crystal & space group & system & experiment & theory & remark & result \\
\hline
Rb$_{3}$CoH$_{6}$ & Fm-3m, No. 225 & at 3 GPa & - & HSEsol & - & optical absorption threshold at 10 per micron 6.232 eV; optical reflectance for 589 nm light 8.114 %; refractive index at 589 nm 1.797; 589 nm extinction coefficient 0.000; refractive index at 193 nm 2.826; 193 nm extinction coefficient 0.255 \\
Co2CuAl & P4/mmm & on the lattice of Ru2CuAl & - & DFT-LDA & - & mean density of states in a window of roughly ±0.2 eV centred on E$_{F}$ 1.056 states/eV per atom; Fermi-surface average of v$_{F}$ 1.897 10⁵ m/s; spin polarization P close to the Fermi level -61.79 %; largest on-site spin moment 0.694 μB \\
PuNi$_{5}$ & P6/mmm, No. 191 & +0.5% biaxial strain in the (0001) plane & - & HSE06 hybrid DFT & - & computed VBM–CBM gap 0.00 eV \\
SnPTe$_{3}$ & P2$_{1}$/m, No. 11 & - & - & TPSS & - & mean density of states in a window of roughly ±0.2 eV centred on E$_{F}$ 0.397 states/eV per atom \\
La$_{2}$Ni$_{4}$CoSi$_{3}$ & P-4m2, No. 115 & +5.4% shear strain between [100] and [001] & - & MS1 & - & mean density of states in a window of roughly ±0.2 eV centred on E$_{F}$ 0.726 states/eV per atom; spin polarization P close to the Fermi level -6.22 %; largest on-site spin moment 1.852 μB \\
Au$_{2}$Cu & Fmmm, No. 69 & I4mm order & - & r2SCAN meta-GGA & - & unit-cell parameter c 11.38 Å; mass density 16.25 g/cc; avg. NN distance r$_{NN}$ 2.682 Å \\
C12H4F4Cl2O2 & P-1 & - & - & rVV10 & - & m$_{e}$* 2.02 m₀ \\
RbCrF$_{3}$ & C2/m, No. 12 & - & - & r2SCAN meta-GGA & - & net magnetization 0.80 μ_B/atom \\
Na$_{2}$ThSb$_{2}$ & P-3m1, No. 164 & +0.75% shear strain between [1-100] and [11-20] & - & r²SCAN+SOC & doubtful & m$_{e}$* 0.67 m₀ \\
K$_{2}$CuAuC$_{4}$ & P4/mmm, No. 123 & on the lattice of Rb2CuAuC4 & - & r2SCAN meta-GGA & - & VRH shear modulus G 14.78 GPa; E$_{Hill}$ 37.64 GPa; C11 19.92 GPa; C12 4.19 GPa; C13 -0.18 GPa \\
CdSnBi$_{2}$ & Fm-3m, No. 225 & - & - & GGA-PBEsol & - & mean density of states in a window of roughly ±0.2 eV centred on E$_{F}$ 0.576 states/eV per atom; Fermi-surface average of v$_{F}$ 8.662 10⁵ m/s \\
Ba$_{3}$SrFe$_{2}$Se$_{9}$ & P3m1, No. 156 & at 1.5 GPa & - & WC & not the ground state & mean density of states in a window of roughly ±0.4 eV centred on E$_{F}$ 0.741 states/eV per atom; largest on-site spin moment 2.801 μB \\
KCN & R3m, No. 160 & at 10 GPa & - & r2SCAN meta-GGA & - & directional harmonic mean hole mass ⟨1/m$_{h}$*⟩⁻¹ 3.084 m₀ \\
SbF$_{3}$ & Fm-3m, No. 225 & - & SbF3 (Ama2): optical gap = 4.3 eV (UV-vis-NIR absorption edge) & GW (G₀W₀@PBE) & - & computed VBM–CBM gap 4.84 eV \\
VAl$_{2}$Fe & Cccm, No. 66 & - & - & SevenNet-0 (machine-learned potential) & doubtful: it relaxed to a cell whose proportions differ from the given one's by over 8% & ΔE$_{f}$ -0.23 eV atom⁻¹ \\
Sr$_{3}$HfZrO$_{7}$ & I4mm, No. 107 & - & - & revTPSS & doubtful: it includes the strain energy of another functional's geometry & ΔE$_{f}$ -3.26 eV atom⁻¹ \\